Calculated properties

Q: What does vdW-DF-cx give for a neutral P vacancy (site 2 of 6) in β-RuP4 (P-1) (30-atom cell) (remark: doubtful: the moment doesn't fit the electron count, so bands are partly filled on this k-mesh)?
A: The calculated gap between filled and empty levels is 0.000 eV.

Q: What does PBEsol+D3 give for a (100)-oriented AlB<sub>2</sub>N<sub>3</sub> surface (I-4m2) (8.1 Å thick film)?
A: The electron affinity is 3.94 eV.

Q: What does PBEsol give for a neutral vacant Se site (site 2 of 5) in a sheet of SSe<sub>5</sub>Sn<sub>3</sub> (27 atoms per supercell) (remark: doubtful)?
A: The electron affinity is 4.88 eV.

Task: estimate the PBEsol result for ordered CdSe<sub>0.2</sub>Te<sub>0.8</sub> (Cm).
Answer: lattice constant a 7.824 Å, lattice constant b 4.529 Å, lattice constant c 18.60 Å, density 5.858 g/cm³, mean distance to the nearest neighbour 2.747 Å and mean distance from Se to its 4 nearest neighbours 2.689 Å

Task: estimate the PBE result for neutral interstitial Li in HfLi<sub>2</sub>O<sub>6</sub>W (R3) (40-site supercell, all Δμ = 0 relative to the elemental phases).
Answer: formation energy -0.64 eV

Q: What does r2SCAN give for C49 Si<sub>2</sub>Ti?
A: The density of states within about 0.4 eV of the Fermi level is 0.257 states/eV per atom.

Q: What does vdW-DF-C09 give for C<sub>3</sub>Si<sub>5</sub> (Cm) (remark: doubtful: it includes the strain energy of another functional's geometry)?
A: The formation energy is 0.33 eV/atom.

Q: What does PBEsol give for a (110) film of AlN (approx. thickness 11 Å, B instead of the outermost Al)?
A: The mean distance to the nearest neighbour is 1.741 Å, the height between the outermost atoms is 8.702 Å and the distance from a replaced site to the nearest atom of the rest of the film is 1.485 Å.

Q: What does r2SCAN give for a sheet of C (R-3m) (layer number N = 1)?
A: The work function is 4.30 eV.
When C (P63/mmc) is measured, the work function is 4.8 eV (film, 7 layers, Kelvin probe force microscopy in ultra-high vacuum).

Task: estimate the PBE+D3 result for a sheet of In2GaSe3.
Answer: electron affinity 3.95 eV

Q: What does PBE+D3(BJ) give for a sheet of As<sub>2</sub>S<sub>3</sub> (P-1) (layer number N = 1)?
A: The cleavage energy is 0.33 J/m2.

Task: estimate the r2SCAN result for an As substitutional on S in ordered WS<sub>0.5</sub>Se<sub>1.5</sub> (P3m1) (on 1 of 4 sublattice sites) (remark: doubtful: it includes the strain energy of another functional's geometry).
Answer: substitution energy 1.92 eV

Task: estimate the PBE+D3(BJ) result for Cl<sub>2</sub>O<sub>2</sub>TiZn (Pmm2).
Answer: formation energy -2.00 eV/atom

Task: estimate the PBE result for a (11-20)-oriented C<sub>2</sub>PdRb<sub>2</sub> surface (P-3m1) (5.3 Å thick film).
Answer: ionization potential 1.52 eV

Q: What does PBE give for a neutral Si antisite on the Cr site in a sheet of CrSiTe<sub>3</sub> (30 atoms per supercell) (remark: doubtful: the moment doesn't fit the electron count, so bands are partly filled on this k-mesh)?
A: The net spin moment of the cell is 14.49 μB and the largest spin moment on one atom is 3.168 μB.

Q: What does PBEsol give for CHfSiTi (Pmn2<sub>1</sub>)?
A: The lowest optical phonon at the zone centre (negative if imaginary) is 79.09 cm⁻¹.

Task: estimate the PBEsol result for a (001)-oriented monoclinic AlNbO<sub>4</sub> surface (C2/m) (18.5 Å thick film).
Answer: ionization potential 6.92 eV

Task: estimate the PBE result for a (111)-oriented fcc Ni surface (8.0 Å thick film).
Answer: magnetic moment 0.64 μB/atom

Task: estimate the rev-vdW-DF2 result for a sheet of Ge2SSe (Pmc21) (1 layer).
Answer: ionization potential 4.79 eV
As measured, Ge2SSe (alloy, Pnma) has an ionisation energy of 5.6 eV (XPS).

Q: What does LDA give for a neutral vacant Zn site (site 1 of 4) in ordered ZnSi<sub>0.75</sub>Ge<sub>0.25</sub>N<sub>2</sub> (P1) (32-site supercell, all Δμ = 0 relative to the elemental phases) (remark: doubtful: it includes the strain energy of another functional's geometry)?
A: The formation energy is 5.75 eV.

Task: estimate the PBE result for the (001) surface of monoclinic ZrO2 (P21/c) (5.3 Å film).
Answer: ionization potential 7.04 eV

Q: What does PBE give for a (0001)-oriented ordered W<sub>0.25</sub>Mo<sub>0.75</sub> surface (R-3m) (4.6 Å thick film)?
A: The work function is 3.90 eV.

Task: estimate the EAM (force field) result for CoPd2Ni (Pmm2) (remark: without LO-TO splitting).
Answer: highest zone-center phonon 256 cm-1

Q: What does LDA give for a (110)-oriented zincblende GaSb surface (F-43m) (8.8 Å thick film) (remark: doubtful: it includes the strain energy of another functional's geometry)?
A: The surface energy is 0.65 J/m2.

Task: estimate the GFN1-xTB (tight binding) result for neutral interstitial S in ordered MoS<sub>0.5</sub>Se<sub>1.5</sub> (P3m1) (24 atoms per supercell) (remark: doubtful: it relaxed to a cell whose proportions differ from the given one's by over 8%).
Answer: calculated widest gap near the Fermi level 0.526 eV and calculated gap between filled and empty levels 0.526 eV

Task: estimate the PBE+D3(BJ) result for a sheet of Br<sub>2</sub>Cr (C2/m) (4-layer slab) (remark: not the ground state).
Answer: largest spin moment on one atom 3.478 μB

Q: What does PBE give for the (010) surface of In3GaP2As2 (Cm) (10.4 Å film) (remark: doubtful: it includes the strain energy of another functional's geometry)?
A: The surface energy is 0.52 J/m2.

Task: estimate the SCAN result for a (110)-oriented cubic AsGa surface (8.0 Å thick film) (remark: doubtful: it includes the strain energy of another functional's geometry).
Answer: surface energy 0.72 J/m2
Measurements on it find a surface energy of 0.86 J/m² (zinc-blende, (110) face).

Q: What does PBEsol give for a neutral Cu interstitial in AgO<sub>2</sub>Y (P6<sub>3</sub>/mmc) (32 atoms per supercell)?
A: The largest shift of a host atom is 2.979 Å.

Task: estimate the PBE result for a (11-20)-oriented ordered Ga<sub>0.5</sub>Al<sub>0.5</sub>Sb surface (R3m) (6.6 Å thick film).
Answer: ionization potential 4.76 eV

Q: What does PBEsol give for Zn substituting for As in RhNiAs (P4/nmm) (25% Zn) (remark: doubtful)?
A: The density of states within about 0.4 eV of the Fermi level is 0.642 states/eV per atom.

Q: What does LDA give for ClF<sub>3</sub>Li<sub>4</sub> (Pm-3m)?
A: The volume is 10.0 Å³/atom.